PET-OMat-S (machine-learned potential) predicts that MnB2SiO6 (space group R-3) has an atomic volume of 9.0 A^3/atom. r2SCAN+D3(BJ) predicts that trigonal Zr$_{3}$TeS$_{5}$ (space group #157) has an a of 6.444 Å, a lattice parameter c of 6.175 Å, a volumetric mass density of 4.199 g/cc and a mean nearest-neighbor separation of 2.593 Å. HISS predicts that SC16 GaAs (-1% uniaxial strain along [110]) has an atomic volume of 20.6 A^3/atom. As measured, unstrained GaAs (F-43m) has a volume of 22.59 Å³/atom (diffraction). LAK predicts that tetragonal TiTa$_{4}$W$_{5}$ (space group #123) has an average DOS within approximately ±0.2 eV of the Fermi level of 0.905 states/eV per atom. TASK predicts that Li2TlAsS4 (space group I-42m) has an onset of the high-absorption region (α ≥ 10/μm) of 3.836 eV, a reflectance at 589 nm of 15.38 %, an optical constant n at 589 nm of 2.291, an extinction coefficient k at 589 nm of 0.000, an optical constant n at 193 nm of 2.369 and an extinction coefficient k at 193 nm of 1.289. MACE-MPA-0 (machine-learned potential) predicts that monoclinic CuBi$_{2}$O$_{6}$ (space group #5) has a formation energy from the elements of -0.84 eV per atom. PBEsol+DMFT predicts that tetragonal LiNbPt$_{2}$ (space group #123) has a max. long-lived d moment (PM state) of 0.147 Bohr magnetons, a largest instantaneous d-shell magnetic moment of 1.724 Bohr magnetons and a mass enhancement m*/m of 1.070. B3LYP predicts that cubic NaTaO$_{3}$ (space group #221) has a bulk modulus K of 206 GPa. HSE predicts that Ru2PtAl3 (space group Cmmm) has a computed E$_{gap}$ of 0.00 eV. TM predicts that cubic Mo$_{2}$IrNiSi$_{2}$ (space group #216) has an average DOS within approximately ±0.4 eV of the Fermi level of 0.954 states/eV per atom. PET-OMat-S (machine-learned potential) predicts that FeCuO3 (space group R-3) has a C44 of 79.47 GPa, a Poisson's ratio from the Hill-averaged bulk and shear moduli of 0.312, a longitudinal acoustic velocity (polycrystalline average) of 7.095 km/s, a polycrystalline transverse sound velocity of 3.708 km/s and a Debye temperature from elastic constants of 569.9 K. GGA-PBEsol gives rhombohedral Ti$_{3}$VMoN$_{5}$ (space group #160) a formation energy from the elements of -1.46 eV per atom. EAM (force field) gives orthorhombic Cu$_{5}$Al$_{7}$ (space group #38) a VRH shear modulus G of 29.33 GPa, a polycrystalline Young's modulus (Hill) of 80.07 GPa, a Poisson's ratio from the Hill-averaged bulk and shear moduli of 0.365, a longitudinal acoustic velocity (polycrystalline average) of 5.411 km/s, a polycrystalline transverse sound velocity of 2.494 km/s and a Debye temperature from elastic constants of 340.2 K. HISS+SOC predicts that cubic YC (space group #216) has a computed E$_{gap}$ of 0.00 eV. PET-MAD-S 1.6 (machine-learned potential) predicts that monoclinic Ga$_{2}$Al$_{4}$N$_{5}$As (space group #8) has a bulk modulus K of 167 GPa. PBEsol+DMFT gives monoclinic Pt$_{2}$Pd$_{2}$Co$_{5}$ (space group #12) a max. long-lived d moment (PM state) of 1.322 Bohr magnetons, a largest instantaneous d-shell magnetic moment of 1.804 Bohr magnetons and a mass enhancement m*/m of 3.057. GGA-PBEsol gives monoclinic Co$_{3}$Au$_{3}$In$_{2}$ (space group #6) a net spin moment of 0.00 μB per atom. HSE gives rhombohedral Mg$_{4}$Pb$_{3}$S$_{6}$Se (space group #160) a volumetric mass density of 4.214 g/cc, a mean nearest-neighbor separation of 2.568 Å, an a of 4.125 Å, a lattice parameter c of 79.42 Å and an average distance from the Pb site to its 4 nearest neighbors of 2.853 Å. r²SCAN predicts that Zr2Mo2CrC5 (space group R3m) (+1% uniaxial strain along [0001]) has an average DOS within approximately ±0.2 eV of the Fermi level of 0.245 states/eV per atom, a spin polarisation of the electronic states near the Fermi level of 6.35 %, a maximum site-projected spin moment of 2.243 Bohr magnetons, an elastic strain energy of 1.336 meV per atom and an axial stress under uniaxial loading (tensile positive) of 3.796 GPa. rVV10 predicts that tetragonal CSe$_{2}$ (space group #136) (at 1 GPa) (remark: without LO-TO splitting) has a maximum zone-center phonon frequency (no LO-TO splitting) of 1229 cm^-1. vdW-DF2 predicts that orthorhombic MnPdPtNi (space group #47) has a net spin moment of 1.16 μB per atom. r²SCAN predicts that orthorhombic Hf$_{3}$NbN$_{4}$ (space group #47) has an a of 3.175 Å, a cell parameter along the b axis of 4.490 Å, a lattice parameter c of 6.353 Å, a volumetric mass density of 12.55 g/cc and a mean nearest-neighbor separation of 2.216 Å. r²SCAN gives HfV2SnS8 (space group P2/m) (no spin) an average DOS within approximately ±0.4 eV of the Fermi level of 0.629 states/eV per atom. r²SCAN gives tetragonal MgCo$_{4}$In$_{3}$ (space group #123) a formation energy from the elements of 0.20 eV per atom.